Simulation summary

At the r2SCANh, Reuss's bound, as under hydrostatic pressure level, alpha-As2Te3 (C2/m) shows a bulk modulus B of 13 GPa. When As2Te3 (C2/m) is measured, the bulk modulus is 24 GPa (powder, high-pressure X-ray diffraction).

According to r2SCAN0, cubic ZnCo$_2$O$_4$ (#227) (remark: the highest polar mode's) has a zone-center TO phonon frequency of 712 cm⁻¹.

At the B3LYP level, tetragonal Rh$_2$VSn (#139) shows a local spin moment on V of 2.05 μB.

According to PBEsol, orthorhombic CsPbI$_2$Br (#62) has an atomic volume of 43.9 Å3/atom. As measured, CsPbI2Br (P21/m) has a volume of 48.16 Å³/atom (295 K, diffraction).

According to vdW-DF-cx, hexagonal BaSn$_5$ (#191) has an atomic volume of 29.2 Å3/atom.

According to AM05, fluorite-type SrCl$_2$ (#225) has a unit-cell parameter a of 6.970 Å. In experiments on it, a = 6.974 Å (fluorite).

According to r2SCAN0, scheelite-type BaWO4 (I41/a) has a unit-cell parameter a of 5.628 Å and a c-axis lattice parameter of 12.608 Å. Experimentally, it has a = 5.614, c = 12.715 Å (tetragonal).

At the revPBE level, red bronze KMo3O9 (C2/m) shows a calculated bandgap energy of 0.68 eV.

At the r²SCAN level, monoclinic Sr$_2$CaWO$_6$ shows a formation energy per atom of -3.06 eV/atom.

At the revPBE level, matlockite-type BiOI (remark: it relaxed far from the starting structure) shows an atomic volume of 33.9 Å3/atom. In the lab, it shows a volume of 24.16 Å³/atom (diffraction).

At the PBE0 level, otavite (CdCO$_3$) (#167) shows a formation energy per atom of -1.43 eV/atom. Measurements on CdCO3 (R-3c) find a formation enthalpy of -750.6 kJ/mol.

According to PBE, monoclinic NiP2 (C2/c) has an atomic volume of 14.9 Å3/atom. Experimentally, it has a volume of 14.59 Å³/atom (diffraction).

According to PBE, AgBiP2Se6 (R-3) has a calculated bandgap energy of 1.31 eV. Experiment gives it a band gap of 1.4 eV (powder, 295 K, diffuse reflectance).

At the B3LYP level, hexagonal EuIn$_2$As$_2$ (#194) shows a net magnetization of 1.40 μB/atom. In the lab, it shows a saturation moment per atom of 1.4 μB (hexagonal, single crystal, in a saturating field, 5 K, SQUID magnetisation).

According to RPBE, wurtzite-derived BeSiN$_2$ has a bulk modulus B of 212 GPa.

At the HSEsol level, brucite Mg(OH)$_2$ (#164) shows an optical dielectric constant of 2.50. In the lab, it shows an electronic permittivity of 2.5 (brucite, single crystal, along c, square of measured refractive index).

According to PBEsol, L12 CoPt$_3$ has a local spin moment on Co of 1.92 μB and a local spin moment on Pt of 0.31 μB. Measurements on it find an ordered moment of 1.64 μB (L1_2 ordered, for Co, bulk, chemically ordered, polarized neutron scattering) and an ordered moment of 0.26 μB (for Pt, polarized neutron diffraction).

According to HSE06+D3, Cu2NiSn (Fm-3m) has a formation energy per atom of -0.07 eV/atom. Measurements on Cu2NiSn (alloy, Fm-3m) find a formation enthalpy of -56.39 kJ/mol, or -0.1461 eV/atom (298 K, tin solution drop calorimetry).

At the r2SCAN+D3 level, tetragonal WOCl$_4$ (#79) (remark: D3 may have made this false) shows a unit-cell parameter a of 8.488 Å and a c-axis lattice parameter of 3.913 Å. Experimentally, it has a = 8.48, c = 3.99 Å.

According to r2SCAN0, antiperovskite MgNi$_3$C has a unit-cell parameter a of 3.753 Å. Experiment gives it a = 3.812 Å (cubic anti-perovskite).

According to PBE0, chalcopyrite CdSiAs$_2$ (#122) has a formation energy per atom of -0.19 eV/atom. Experiment gives it a formation enthalpy of -74.5 kJ/mol.

At the BEEF-vdW level, fluorite-type BaF$_2$ shows a unit-cell parameter a of 6.312 Å. As measured, it has a = 6.19 Å.

At the vdW-DF2 level, MgO (Fm-3m) shows a unit-cell parameter a of 4.285 Å. Experimentally, MgO (Fm-3m) has a = 4.211 Å (powder, 294 K, Debye-Scherrer X-ray diffraction).

According to RPBE, orthorhombic BeAl$_2$O$_4$ (#62) has a G (polycrystalline average) of 139 GPa, a polycrystalline elastic modulus E of 339 GPa, an orientation-averaged Poisson's ratio of 0.220, an elastic tensor component C$_{11}$ of 381 GPa, an elastic tensor component C$_{12}$ of 110 GPa and an elastic tensor component C$_{13}$ of 90.3 GPa. In experiments on it, the shear modulus is 160 GPa (chrysoberyl, single crystal, 298 K, isotropic average), the Young's modulus is 446 GPa and the Poisson's ratio is 0.3.